Simulation summary

Q: What does PBEsol+U+V (U and V by linear response) give for MnV3(OH)12 (P1) (element: V)?
A: The maximum local magnetic moment (PBEsol+U+V) is 4.17 Bohr magnetons.

Q: What does r²SCAN give for Rb2Te3 (Cmc2_1)?
A: The density is 4.36 g/cm³, the signed distance to the hull of all other phases (positive above) is -26 meV per atom and the energy of cohesion is 2.54 eV/atom.

Q: What does r²SCAN give for CoTi2Se4 (C2/m)?
A: The density is 5.88 g/cm³, the signed distance to the hull of all other phases (positive above) is 25 meV per atom, the energy of cohesion is 4.55 eV/atom and the DOS(EF) is 0.46 per eV per atom.

Task: estimate the PBE result for CsCuCl2 (P-6m2).
Answer: density 2.34 g/cm³, signed distance to the hull of all other phases (positive above) 10 meV per atom and energy of cohesion 3.02 eV/atom

Task: estimate the r²SCAN+rVV10 result for Ni2MnO6 (P-31m).
Answer: shear modulus G 50 GPa and modulus of elasticity 125 GPa

Q: What does HSE06 give for RbYO2 (R-3m)?
A: The mean atomic volume is 17.1 Å³ per atom.

Task: estimate the r²SCAN result for cubic CuFe2O4 (Fd-3m).
Answer: mean atomic volume 10.5 Å³ per atom

Task: estimate the r²SCAN+U result for Sr9FeO10 (R-3m) (remark: the magnetic order is undecided).
Answer: maximum local moment m_max 3.61 Bohr magnetons, net magnetization 0.14 T and energy gain of the FM state over the most stable alternative spin configuration 0.0 meV per magnetic atom

Q: What does DD-r²SCANH with spin-orbit coupling give for Ag2TeS3 (Cc)?
A: The calculated electronic band gap is 1.94 eV.

Q: What does r²SCAN+rVV10 give for LiSrVO4 (lithium strontium vanadate) (I-4)?
A: The density is 3.69 g/cm³, the signed distance to the hull of all other phases (positive above) is 46 meV per atom and the energy of cohesion is 5.74 eV/atom.

Task: estimate the r²SCAN+rVV10 result for NaTlPbO2 (P21/m).
Answer: mean atomic volume 18.5 Å³ per atom

Task: estimate the r²SCAN result for 2H-molybdenum(IV) telluride (P6_3/mmc).
Answer: ε_elec from r2SCAN 15.30
Measurements on it find an electronic permittivity of 8.4 (2H, along c, 77 K, derived from reflectance at 1.6 um, liquid-nitrogen temperature).

Task: estimate the the learned potential PET-MAD, at its own relaxed structure and not DFT's result for Na2CuAlP2 (P42/m).
Answer: MLIP equilibrium volume V0 20.60 Å³ per atom, formation energy (MLIP relaxation, no DFT) -0.503 eV/atom and distance to the convex hull for the structure optimised solely with a machine-learnt potential 65 meV per atom

Q: What does HSE06 give for 4H-BaMnO3 (P63/mmc)?
A: The heat of formation is -2.29 eV/atom.

Task: estimate the r²SCAN+rVV10 result for KFeBr4 (I4_1/a).
Answer: magnetization M 0.00 μB/atom

Task: estimate the HSE06 result for MgIn2SiP4 (Pc).
Answer: calculated minimum direct band gap 2.02 eV

Task: estimate the PBE result for MgV2O6 (I4/mmm).
Answer: magnetization M 0.00 μB/atom

Q: What does HSE06 give for CsKPt3Se4 (Fmm2)?
A: The calculated electronic band gap is 1.95 eV.

Task: estimate the r²SCAN result for YReB2 (Pnma).
Answer: shear modulus G 143.2 GPa and modulus of elasticity 351 GPa

Q: What does G0W0 from r²SCAN give for Cs2HfO3 (Cmcm)?
A: The offset of the lowest direct bandgap above the fundamental bandgap in one-shot GW before excitonic corrections is 0.02 eV.

Q: What does r²SCAN give for AcCrS3 (Pnma)?
A: The mean atomic volume is 21.2 Å³ per atom.

Q: What does r²SCAN give for YMnIn (Pnma)?
A: The mean atomic volume is 23.5 Å³ per atom.

Task: estimate the r²SCAN+U result for Rb2CdFeF6 (Immm).
Answer: mean atomic volume 15.8 Å³ per atom

Q: What does PBE give for MnFe3B4 (Pm)?
A: The heat of formation is -0.41 eV/atom.

Q: What does r²SCAN give for Cs2NaCrF5 (P4/mmm)?
A: The maximum local moment m_max is 2.87 Bohr magnetons, the net magnetization is 0.00 T and the energy gain of the FM state over the most stable alternative spin configuration is -27 meV per magnetic atom.

Task: estimate the r²SCAN result for AgBaYSe3 (Cmcm).
Answer: heat of formation -1.81 eV/atom

Q: What does r²SCAN+U give for KCrF5 (C2/c)?
A: The mean atomic volume is 14.4 Å³ per atom.

Task: estimate the r²SCANh result for BeWN2 (R3m).
Answer: calculated minimum direct band gap 2.04 eV, calculated band gap in the presence of spin-orbit coupling 1.79 eV, density 10.41 g/cm³ and signed distance to the hull of all other phases (positive above) -98 meV per atom

Task: estimate the r²SCAN result for FePO4 (Pnma).
Answer: maximum local moment m_max 3.75 Bohr magnetons, net magnetization 0.00 T and energy gain of the FM state over the most stable alternative spin configuration -42.7 meV per magnetic atom

Q: What does r²SCAN give for LaOs2Be2C (P4/mmm)?
A: The magnetization M is 0.00 μB/atom.

Task: estimate the r²SCAN+U result for Cs3FeO(AsO4) (Ima2).
Answer: maximum local moment m_max 3.20 Bohr magnetons, net magnetization 0.00 T and energy gain of the FM state over the most stable alternative spin configuration -75 meV per magnetic atom

Task: estimate the r²SCAN result for Bi4O7 (P-1).
Answer: mean atomic volume 15.6 Å³ per atom
When it is measured, the volume is 15.47 Å³/atom (diffraction).